{"formula": "tetragonal CsO2", "sg": "I4/mmm, No. 139", "xc": "vdW-DF3-opt2", "a [Å]": 4.329, "c [Å]": 7.215, "experiment": "a = 6.29 Å (CaC2 type, larger face-centred tetragonal cell)"}
{"formula": "chalcopyrite AgFeSe2", "sg": "I-42d", "xc": "HSE06+D3", "a [Å]": 5.883, "c [Å]": 10.803}
{"formula": "B5CdK3O10", "sg": "P21/c, No. 14", "xc": "HSE06 hybrid DFT", "remark": "it relaxed far from the starting structure", "a [Å]": 7.687, "unit cell dimension b [Å]": 19.475, "c [Å]": 8.478, "beta [degrees]": 119.27}
{"formula": "GeIn2Na2Se6", "sg": "Cc, No. 9", "xc": "SCAN", "a [Å]": 12.690, "unit cell dimension b [Å]": 8.208, "c [Å]": 12.910, "beta [degrees]": 108.66}
{"formula": "MoBr3", "sg": "Pmmn", "xc": "GGA-PBE", "a [Å]": 6.128, "unit cell dimension b [Å]": 12.925, "c [Å]": 7.538, "experiment": "a = 6.06, b = 11.423, c = 6.595 Å (diffraction, on the paper's own axes)"}
{"formula": "AlF6LiSr", "sg": "P-31c, No. 163", "xc": "r²SCANh", "a [Å]": 5.050, "c [Å]": 10.278, "experiment": "a = 5.07, c = 10.19 Å (single crystal)"}
{"formula": "Fe3Al", "sg": "Fm-3m", "xc": "r²SCAN+rVV10", "a [Å]": 5.767, "experiment": "a = 5.793 Å (D03, XRD)"}
{"formula": "LuNaS2", "sg": "R-3m, No. 166", "xc": "GGA-PBE", "a [Å]": 3.905, "c [Å]": 20.027, "experiment": "a = 3.891 Å (X-ray diffraction)"}
{"formula": "Ag2I3O11V", "sg": "Pbca, No. 61", "xc": "B3LYP", "a [Å]": 7.267, "unit cell dimension b [Å]": 36.317, "c [Å]": 8.252}
{"formula": "A15 Cr3Si", "xc": "revPBE+D3", "a [Å]": 4.447, "experiment": "a = 4.556 Å (A15)"}
{"formula": "Heusler MnRu2Si", "xc": "rev-vdW-DF2", "a [Å]": 5.885, "experiment": "a = 5.887 Å (L21, 298 K)"}
{"formula": "titanite-type CaSi2O5", "sg": "C2/c", "xc": "GGA-PBEsol", "a [Å]": 6.357, "unit cell dimension b [Å]": 8.392, "c [Å]": 6.575, "beta [degrees]": 113.44, "experiment": "a = 6.342 Å (single crystal, single-crystal X-ray diffraction at room pressure, on the paper's own axes)"}
{"formula": "BaF4Mg", "sg": "Cmc21, No. 36", "xc": "optB86b-vdW", "a [Å]": 4.136, "unit cell dimension b [Å]": 14.544, "c [Å]": 5.834, "experiment": "a = 4.129, b = 14.513, c = 5.818 Å (295 K, powder X-ray diffraction, on the paper's own axes)"}
{"formula": "I4SeTl6", "sg": "P4/mnc, No. 128", "xc": "r²SCAN0", "a [Å]": 9.328, "c [Å]": 9.926, "experiment": "a = 9.178, c = 9.675 Å (diffraction)"}
{"formula": "NdTe2", "sg": "P4/nmm, No. 129", "xc": "vdW-DF3-opt2", "a [Å]": 4.469, "c [Å]": 9.111, "experiment": "a = 4.413, c = 9.026 Å (diffraction)"}
{"formula": "orthorhombic Se2Si", "xc": "SCAN", "a [Å]": 6.231, "unit cell dimension b [Å]": 9.775, "c [Å]": 5.876, "experiment": "a = 5.76, b = 6.03, c = 9.76 Å (diffraction, on the paper's own axes)"}